When FeB3 [#187] is calculated with r2SCAN, the bulk modulus is 236 GPa. We ran r2SCAN on FeS [#150] and found that its bulk modulus is 94 GPa. Measurements on FeS (P-62c) find a bulk modulus of 73 GPa (300 K, compression data). When Cu2Be [Fd-3m] is calculated with r2SCAN, the bulk modulus is 147 GPa. We ran r2SCAN on NiSbAs [#61] and found that its bulk modulus is 110 GPa.